First-principles data

Calculations on a (010) slab of ordered Hg0.5Cd0.5S [Pna21, No. 33] (HgCdS2 termination above HgCdS2, from the bulk band edges) with r²SCAN+rVV10 yield a CBM depth below vacuum of 5.18 eV.
Calculations on N on O's site in La2Zr2O7 [Fd-3m] (site 48f at 0.42 0.12 0.12) with HSE06 yield a charge-state transition level (+3/+2) referenced to the VBM of 1.90 eV and a charge-state transition level (+3/+2) under the CBM of 3.70 eV.
Calculations on the H–Ga complex (H_i–Ga_Mg) in MgO (magnesium oxide) [Fm-3m, No. 225] with HSE06 yield a charge-state transition level (+2/0) referenced to the VBM of 4.12 eV, a charge-state transition level (+2/0) under the CBM of 2.43 eV, a charge-state transition level (0/-2) referenced to the VBM of 6.23 eV and a charge-state transition level (0/-2) under the CBM of 0.31 eV.
Calculations on a Cd vacancy (VCd) in CdSiP2 (cadmium silicon phosphide) [I-42d, No. 122] with r²SCAN with HSE06 band edges (remark: further charges may be stable) yield a no. of unpaired electrons for defect charge +2 of 0.00, a no. of unpaired electrons for defect charge -1 of 1 and a no. of unpaired electrons for defect charge -2 of 0.00.
Calculations on a (100) slab of Ru4Al3B2 [P4/mmm, No. 123] (a half-occupied layer of Ru2Al termination above Al) with r²SCAN yield a specific surface energy of 2.26 J/m2.
Calculations on F on O's site in Al2MoO6 [P42/mnm] (site 4f at 0.3 0.3 0) with HSE06 (remark: further charges may be stable) yield a charge-state transition level (+1/0) referenced to the VBM of 1.88 eV and a charge-state transition level (+1/0) under the CBM of 0.33 eV.
Calculations on a (100) slab of Zn2Sn2SbP3 [C2, No. 5] (a half-occupied layer of SbP termination above Sn, from the bulk band edges) with r²SCAN+rVV10 yield an ionization potential (IP) of 5.03 eV.
Calculations on the (101) surface of ZnGa2SiAs4 [I-42m] (ending in half a plane of Zn over As) with r²SCAN yield an outward displacement of the outermost Zn atoms relative to the slab centre of -0.84 Å.
With r²SCAN, we obtain for alpha-dibismuth trimolybdenum dodecaoxide a volume of 14.1 Å³/atom. Measurements on Bi2Mo3O12 (P21/c) find a volume of 14.13 Å³/atom (296 K, diffraction).
Calculations on the Y–vacancy pair moving on the Ga sublattice in Ga2O3 (gallium(III) oxide) [C2/m, No. 12] (β-phase, charge state -3) with HSE06 (remark: r2SCAN's barrier changed by +0.34 eV from the smaller supercell to the larger, so it may not be converged in the cell's size; In r2SCAN a form with the empty site further from the guest, or the host further rearranged, lies up to 0.2 eV below the lowest compact form) yield a migration energy along [0 1 0] of 1.81 eV and an energy of the highest saddle point for an impurity jump of 1.32 eV.
With HSE06, we obtain for the Mg–F complex (MgIn–FO) in c-indium(III) oxide a pairing energy (positive = bound) for Fermi level in the middle of the gap of 0.68 eV, a pairing energy (positive = bound) for Fermi level at the conduction band minimum of 0.68 eV and a pairing energy (positive = bound) for neutral pair from neutral constituents of 2.52 eV.
Calculations on P on Si's site in Cu2ZnSiSe2S2 [C2] with r²SCAN with HSE06 band edges yield a charge-state transition level (+1/0) referenced to the VBM of 1.19 eV, a charge-state transition level (+1/0) under the CBM of 0.86 eV, a charge-state transition level (0/-1) referenced to the VBM of 1.46 eV and a charge-state transition level (0/-1) under the CBM of 0.59 eV.